DFT results

Within GGA-PBEsol, Si6CSn2Ge3 (Cm) (remark: doubtful: it includes the strain energy of another functional's geometry) is found to have a formation enthalpy of 0.3 eV atom⁻¹. Zn2TeSe (P-4m2) was studied in GGA-PBE, where its average volume per atom equals 26 Å^3/atom. Within PBE0@PBE, the (010) face of ditantalum pentoxide (Cmmm) (19.4 Å film) is found to have an ionisation energy of 7.2 eV. The (110) face of YSc2N3 (I4/mmm) (9.3 Å film) was studied in RPBE (remark: doubtful: the gap is so narrow that the bands may be crossed or inverted), where its calculated minimum direct energy gap equals 0.051 eV. The (111) face of RhAl3 (Pm-3m) (8.9 Å film) was studied in WC (remark: doubtful: it includes the strain energy of another functional's geometry), where its γ_surf equals 0.8 J m⁻². The point defect V_{Nb}^{0} in TaNbC2 (P4/mmm) (32-atom cell, from the pure elements) was studied in PET-OMAD-S (machine-learned potential), where its formation energy equals 4.4 eV. Within PBE+D3(BJ), a 2D slab of Hf2PS2Cl (Pm) (2 layers) (remark: doubtful) is found to have an ionisation energy of 5.4 eV. Within r²SCAN+rVV10, the point defect V_{I}^{0} in iron diiodide (P-3m1) (24-atom cell, I-rich) (remark: doubtful: it includes the strain energy of another functional's geometry) is found to have a formation energy of 1.5 eV. Within rev-vdW-DF2, NbWSe4 (C2/m) is found to have a N(E) within ~0.4 eV of EF of 0.512 states/eV per atom. Within HSE06@PBE, the (010) surface of K4NaCl5 (Immm) (6.2 Å film) is found to have an electron affinity χ of 1.1 eV. A (110) surface slab of elemental lithium (about 11 Å thick, with Sc for the outermost Li) was studied in r²SCAN, where its N(E) within ~0.2 eV of EF equals 1.050 states/eV per atom. Within GGA-PBEsol, MgZr3 (Pm-3m) is found to have a N(E) within ~0.2 eV of EF of 1.009 states/eV per atom. Cd3HgZnTe5 (R3m) was studied in PET-OMAD-S (machine-learned potential), where its formation enthalpy equals -0.3 eV atom⁻¹. The (11-20) surface of Zn4SSe2Te (P3m1) (8.2 Å film) was studied in GGA-PBE, where its average nearest-neighbor distance ⟨dNN⟩ equals 2.409 Å, its slab thickness between the outermost nuclei equals 7.118 Å and its shortest nearest-neighbor distance equals 2.266 Å. The (10-10) face of WAs (P6_3mc) (5.2 Å film) was studied in PET-OMAD-S (machine-learned potential), where its γ_surf equals 0.9 J m⁻². Within GGA-PBEsol, the (010) face of W2GeSi3 (Amm2) (9.1 Å film) is found to have a γ_surf of 2.3 J m⁻². The (101) face of Li2PdH4 (I4/mmm) (3.7 Å film) was studied in LDA, where its electron affinity χ equals 3.4 eV. The (001) face of bct indium metal (11.2 Å film) was studied in WC (remark: doubtful), where its N(E) within ~0.2 eV of EF equals 0.509 states/eV per atom. vacancy-ordered double perovskite cesium chlorostannate was studied in GGA-PBEsol, where its density ρ equals 3.581 g/cm^3, its average nearest-neighbor distance ⟨dNN⟩ equals 2.720 Å, its lattice parameter along the a axis equals 10.35 Å and its average distance from Cs to its 12 nearest neighbors equals 3.661 Å. In the lab, it shows a = 10.372 Å (cubic vacancy-ordered perovskite, powder XRD). Within GGA-PBE, the (10-11) face of PtCu (R-3m) (4.6 Å film) is found to have an E_vac − EF of 5.5 eV. Within GGA-PBE, the (010) face of RbKLa2Te4 (C2/m) (7.1 Å film) is found to have an average nearest-neighbor distance ⟨dNN⟩ of 3.244 Å, a slab thickness between the outermost nuclei of 5.265 Å and a shortest nearest-neighbor distance of 3.071 Å. BaSrHfZrO6 (Pmmm) was studied in revPBE (remark: doubtful: it includes the strain energy of another functional's geometry), where its energy relative to the composition-weighted average of Ba2HfZrO6 and Sr2HfZrO6 in their P4/mmm forms equals 1.765 meV per atom. Within GGA-PBEsol, the (010) face of AgCu4Al5 (Cm) (8.2 Å film) is found to have a calculated electronic band gap of 0.0 eV. The point defect V_{Te}^{0} (site 1 of 4) in Td-tungsten(IV) telluride (24-atom cell) was studied in PBE+D3(BJ), where its average displacement of first-nearest-neighbor atoms away from the defect site equals 0.127 Å and its maximum host-atom displacement Δr_max equals 0.295 Å.